First-principles data

- CdZnS₂ (P-4m2, tetragonal), +1.6% equibiaxial strain in (110): GW (G0W0@PBE) computed minimum direct band gap 2.251 eV
- RbZn₄As₃ (P4/mmm, tetragonal): B1WC computed minimum direct band gap 0.765 eV; vs observed: band gap = 0.58 eV (polycrystal, Arrhenius fit of intrinsic resistivity above 595 K)
- C₆H₅BrN₂ (P-1, triclinic), P = 2 GPa: HSE06+D3 computed minimum direct band gap 3.099 eV
- InAlSe₂ (I-42d, tetragonal): DFT-HSE06 computed minimum direct band gap 2.359 eV, directional harmonic mean hole mass ⟨1/m_h*⟩⁻¹ 0.468 m_0